Calculated properties

With PBEsol, we obtain for AgNi<sub>4</sub>Sn (F-43m, no. 216) a Poisson's ratio (Hill average) of 0.379, a longitudinal speed of sound in a polycrystal of 4.790 km/s, a transverse speed of sound in a polycrystal of 2.115 km/s and an elastic Debye temperature of 302.7 K.
With PBEsol, we obtain for Nb7Si (I4/mmm) a formation energy of -0.11 eV/atom.
Calculations on calcite-type InBO<sub>3</sub> (R-3c, no. 167) (-1% uniaxial strain parallel to [1-100]) with r2SCAN yield a lattice constant a of 4.818 Å, a lattice constant c of 15.58 Å, a density of 5.489 g/cm³, a mean distance to the nearest neighbour of 1.535 Å, a shortest distance from In to its first shell of neighbours of 2.165 Å and a longest distance from In to its first shell of neighbours of 2.178 Å. Measurements on unstrained InBO3 (R-3c) find a = 4.818, c = 15.429 Å (X-ray diffraction at ambient conditions).
With SevenNet-l3i5 (machine-learned potential), we obtain for La<sub>2</sub>LuSn<sub>2</sub> (Immm, no. 71) (in the unit cell of La<sub>2</sub>ScSn<sub>2</sub>) a shear modulus (Hill average) of 22.45 GPa, a Young's modulus (Hill average) of 59.37 GPa, a Poisson's ratio (Hill average) of 0.322, a longitudinal speed of sound in a polycrystal of 3.416 km/s, a transverse speed of sound in a polycrystal of 1.749 km/s and an elastic Debye temperature of 185.2 K.
With HSE06, we obtain for LiFeBr2I2 (C2) (-1.5% biaxial strain in the (001) plane) a hole mass (harmonic mean over directions) of 2.221 m_e, a largest spin moment on one atom of 3.960 μB, an energy relative to the unstrained cell of 0.577 meV/atom and a mean in-plane stress, positive in tension of -0.165 GPa.
With PBE0, we obtain for ZnTl<sub>3</sub>AsSe<sub>4</sub> (P1, no. 1) (in the unit cell of ZnIn<sub>3</sub>AsSe<sub>4</sub>) a calculated smallest direct gap of 1.373 eV.
Calculations on Sc2Ir3Pb2 (R3m) with optB88-vdW (remark: doubtful: it includes the strain energy of another functional's geometry) yield a formation energy of -0.34 eV/atom.
With GFN1-xTB (tight binding), we obtain for In<sub>3</sub>Al<sub>2</sub>P<sub>3</sub>As<sub>2</sub> (R3m, no. 160) (-1.2% biaxial strain parallel to (0001)) a volume of 24.1 Å³/atom.
With SCAN+rVV10, we obtain for YWP<sub>3</sub> (Cmcm, no. 63) a density of states within about 0.2 eV of the Fermi level of 0.233 states/eV per atom.
Calculations on IrTeBr (R3m) with LDA yield a volume of 24.6 Å³/atom.
With EV93, we obtain for BeMn<sub>3</sub>Te<sub>4</sub> (P-4m2, no. 115) (+2.25% uniaxial strain parallel to [110]) a net magnetic moment of 0.00 μB/atom.
Calculations on Ti<sub>2</sub>MnIr<sub>2</sub>PdAl<sub>2</sub> (P-4m2, no. 115) with WC yield a calculated band gap of 0.00 eV.
With r2SCAN, we obtain for ZnGeSe<sub>3</sub> (R-3, no. 148) a volume of 23.4 Å³/atom.
With MACE-MPA-0 (machine-learned potential), we obtain for Cr<sub>4</sub>Ru (I4/m, no. 87) (-3% biaxial strain parallel to (100)) an energy relative to the unstrained cell of 26.01 meV/atom and a mean in-plane stress, positive in tension of -11.38 GPa.
Calculations on ScGeSe<sub>3</sub> (Cmc2<sub>1</sub>, no. 36) with LDA yield a density of states within about 0.2 eV of the Fermi level of 0.284 states/eV per atom.
Calculations on Rb2Cd2PAs (P3m1) with PET-MAD-S 1.6 (machine-learned potential) yield an elastic constant C44 of 4.07 GPa and a Poisson's ratio (Hill average) of 0.306.